Compound & Symmetry & Case & observed & Theory & Atomic volume [Å³/atom] \\
\hline
ZrFeRhGa & F-43m & biaxially strained by -0.75% in the (001) plane & - & DFT-r2SCAN & 14.4 \\
CoSnF6 & R-3 & - & volume 13.65 Å³/atom (diffraction) & HSEsol & 13.8 \\
Ca4LaB3O10 & Cm & at 10 GPa & Ca4LaB3O10 (Cm) at ambient pressure: volume 13.01 Å³/atom (diffraction) & DFT-r2SCAN & 11.9 \\
ferroelectric orthorhombic HfO2 & - & biaxially strained by -2% in the (100) plane & unstrained HfO2 (P21/c): volume 11.53 Å³/atom (diffraction) & SCAN+rVV10 & 10.5 \\
Hg3SbAs2P3 & Cm & - & - & rVV10 & 27.3 \\
Li2ScGaTe4 & I-4 & - & - & SCAN+rVV10 & 31.5 \\
HfH2Se2 & C2/m & - & - & rVV10 & 21.2 \\
Rb2NaMgF6 & Fm-3m & - & - & mBEEF & 15.5 \\
K2Mg2SbBi & P4mm & - & - & DFT-r2SCAN & 32.7 \\
FePt2Sb & I4/mmm & - & - & DFT-r2SCAN & 16.1 \\
NiAs-type IrSn & - & - & volume 19.05 Å³/atom (diffraction) & BEEF-vdW & 20.2 \\
ordered Ge0.75Si0.25 & Pmma & biaxially strained by +3% in the (010) plane & - & Tersoff (force field) & 22.9 \\
K2YBiS4 & P2/m & - & - & PET-OMat-S (machine-learned potential) & 27.0 \\
YSbO2S & P3m1 & - & - & MACE-MPA-0+D3(BJ) (machine-learned potential) & 16.8 \\
Ta3Se & Pm-3n & - & - & DFT (LDA) & 16.6 \\
VPd2Zn & Fmmm & - & - & MACE-MPA-0 (machine-learned potential) & 14.5 \\
ScInGa2N4 & Cm & - & - & DFT-HSE06 & 10.7 \\
TiSn2S4Se2 & P-3m1 & - & - & vdW-DF3-opt1 & 22.4 \\
Nb3AsP2 & Fdd2 & - & - & DFT-PBEsol & 16.1 \\
TaRhSn & F-43m & - & - & DFT-r2SCAN & 19.4 \\
ZrNb4 & R-3m & - & - & DFT-HSE06 & 18.8 \\
ordered Mg0.5Hg0.5Se & P-4m2 & biaxially strained by +3.6% in the (001) plane & - & DFT-HSE06 & 28.3 \\
Sc2HfN & Immm & -2.4% biaxial strain in the (001) plane & - & DFT-HSE06 & 17.6 \\
Ca2MgS3 & P-3m1 & - & - & DFT-PBEsol & 20.7 \\